DFT results

Within HSE06, fluorite-type lead(IV) oxide is found to have a mean atomic volume of 12.2 Å³ per atom. Measurements on PbO2 (P42/mnm) find a volume of 13.87 Å³/atom (diffraction).
Within TM, RhPd (I41/amd) (+3% uniaxial strain along [001]) is found to have a mean atomic volume of 14.3 Å³ per atom.
Within PBEsol, TlCuGa2Te4 (thallium copper gallium telluride) (No. 121) is found to have a mean atomic volume of 31.9 Å³ per atom.
Al2 B3 N5 (No. 119) was studied in PBEsol, where its mean atomic volume equals 7.6 Å³ per atom.
C6H5FN2 (No. 2) (at 3 GPa) was studied in rVV10, where its mean atomic volume equals 8.7 Å³ per atom.
TaNbB4 (tantalum niobium boride) (No. 47) was studied in PET-OMat-S (machine-learned potential), where its mean atomic volume equals 9.3 Å³ per atom.
TaCrIrNi (Pmmm) was studied in LDA, where its mean atomic volume equals 12.9 Å³ per atom.
Within rev-vdW-DF2, TaSn3S2Se6 (P3m1) is found to have a mean atomic volume of 24.5 Å³ per atom.